At the HSE06 level, the (110) surface of AgAlTe2 (Pmn21) (7.9 Å film) shows an avg. NN distance rNN of 2.585 Å, a distance between the top and bottom atomic planes of the slab of 6.686 Å and a closest atom–atom distance of 2.511 Å.
According to MACE-MPA-0 (machine-learned potential), K_Ba (5-fold site) in Ba5Al6 (P-6m2) (substitution level 1/15) has an energy of substitution of 0.95 eV.
At the r2SCAN level, V_Au^{×} in AuGeAs2 (I-42d) (periodic cell with 32 atoms) shows a mean outward displacement of first-shell atoms from the defect site of -0.226 Å and a largest displacement magnitude among host-lattice atoms of 0.235 Å.
According to mBEEF, Sr3InO (P63/mmc) (remark: doubtful: it includes the strain energy of another functional's geometry) has a formation energy from the elements of -1.39 eV/atom.
At the PBEsol level, Cs2AcYTe4 (Imm2) shows a volume per atom of 41.1 Å³ per atom.
At the rMS-RPBEl level, Sr substituting for Ti in LiNbO3-type MgTiO3 (R3c) (1 in 8) shows a M_tot per cell of 1.999 μB and a maximum site-projected spin moment of 0.486 μB.
According to HSE06, Pb_In (site 1 of 2) in In4Al3N7 (I-4m2) (doped with 25% lead) (remark: doubtful) has a M_tot per cell of 0.125 μB and a maximum site-projected spin moment of 0.049 μB.
At the r2SCAN level, the (110) facet of Mg4ZrAg5 (P4/mmm) (6.8 Å thick layer) shows a surface energy γ of 1.05 J m-2.
At the MACE-MPA-0 (machine-learned potential) level, Zn substituting for Al (site 1 of 2) in In3AlAs4 (Pm) (1 in 4) shows an energy of substitution of 0.31 eV.
At the PBEsol level, CsRb2Au3As2 (R-3m) shows a c33 of 48.96 GPa, a c44 of 11.14 GPa, a VRH Poisson's ratio of 0.310, a polycrystalline longitudinal sound velocity of 2.233 km/s, a polycrystalline shear wave velocity of 1.171 km/s and a Debye temperature from elastic wave velocities of 125.8 K.
At the r2SCAN level, V_Mg^{×} (site 3 of 3) in Mg5Pt3 (P-1) (32-site supercell, μ_Pt at the Pt-rich limit) (remark: doubtful: it includes the strain energy of another functional's geometry) shows a formation energy of 0.88 eV.
At the r2SCAN level, Mg2Cd2Te3S (Cm) shows a volume per atom of 31.5 Å³ per atom.
According to evGW@r²SCAN, Nb_i^{×} in Ba3MgTaNbO9 (P3m1) (periodic cell with 30 atoms) has a calculated largest eigenvalue gap in the neighborhood of the Fermi level of 1.851 eV and a calculated ε(lowest unoccupied) − ε(highest occupied) of 1.388 eV.
At the PBEsol level, Ni substituting for Pt in Pt3In2 (P63/mmc) (1 in 24) shows a density of states within about 0.4 eV of the Fermi energy of 0.234 states/eV per atom.
According to HSE06, Al_Si (site 4 of 6) in Si6Ge5Sn (Pm) (substitution level 1/24) (remark: doubtful: the k-mesh, or the interpolation on it, may be too coarse) has a calculated largest eigenvalue gap in the neighborhood of the Fermi level of 0.891 eV.
According to PBEsol, the (001) facet of MgSc6Ir5 (Immm) (13.7 Å thick layer) has a calculated band gap of 0.00 eV.
According to HSE06, the (11-20) facet of wurtsalt ZnZrN2 (6.5 Å thick layer) has an electron affinity χ of 1.67 eV.
According to r2SCAN, MgB2GeO6 (R-3) has a unit-cell edge length a of 4.573 Å and a cell length c of 14.40 Å.
According to rev-vdW-DF2, Sn8TeS7 (Cm) has an average electron effective mass of 0.24 m₀.
According to PBEsol, Fe_Cu in Ba3Au4Cu2 (C2/m) (substitution level 1/6) has an energy of substitution of 1.56 eV.
According to HSE06, the (100) surface of FePtCu2 (I-4m2) (7.4 Å film) (remark: doubtful: it includes the strain energy of another functional's geometry) has a surface energy γ of 1.66 J m-2.
According to MACE-MPA-0 (machine-learned potential), the (11-20) facet of La2AsSb (P63/mmc) (11.0 Å thick layer) has a surface energy γ of 0.85 J m-2.
According to PET-OMat-S (machine-learned potential), the (11-20) facet of ScVO3 (R-3) (7.7 Å thick layer) has a surface energy γ of 1.38 J m-2.
According to optB86b-vdW, Ta3AlB8 (P6/mmm) has a density of states within about 0.4 eV of the Fermi energy of 0.245 states/eV per atom.
At the HSE06 level, Te substituting for P in InGa3PAs3 (P3m1) (1 in 4) (remark: doubtful) shows an energy of substitution of 0.89 eV.
At the PBEsol level, Y2Cu2Te (P-6m2) shows a density of states within about 0.4 eV of the Fermi energy of 0.644 states/eV per atom.
At the PBEsol level, BaS (P63/mmc) shows a volume per atom of 31.1 Å³ per atom. As measured, BaS (Fm-3m) has a volume of 32.58 Å³/atom (diffraction).
According to rMS-RPBEl, the (100) surface of HfZrN2 (Pmmn) (14.1 Å film) has a work function φ of 3.68 eV.
At the PBEsol level, Mn_Li (3-fold site) in Li2TiTeO6 (R3) (substitution level 1/8) shows an energy of substitution of 2.32 eV.
According to PBEsol, the (10-10) facet of Zr6SiSb2 (P-62m) (13.0 Å thick layer) has a density of states within about 0.2 eV of the Fermi energy of 0.820 states/eV per atom.
At the HSEsol level, ScPt5As (P4/mmm) (remark: doubtful: the average over energy may be far from the value at the Fermi level itself, and can even change the other way) shows a density of states within about 0.4 eV of the Fermi energy of 0.178 states/eV per atom.
According to PBEsol, BaMg2Ag4Zn (R-3m) has an incompressibility of 49 GPa.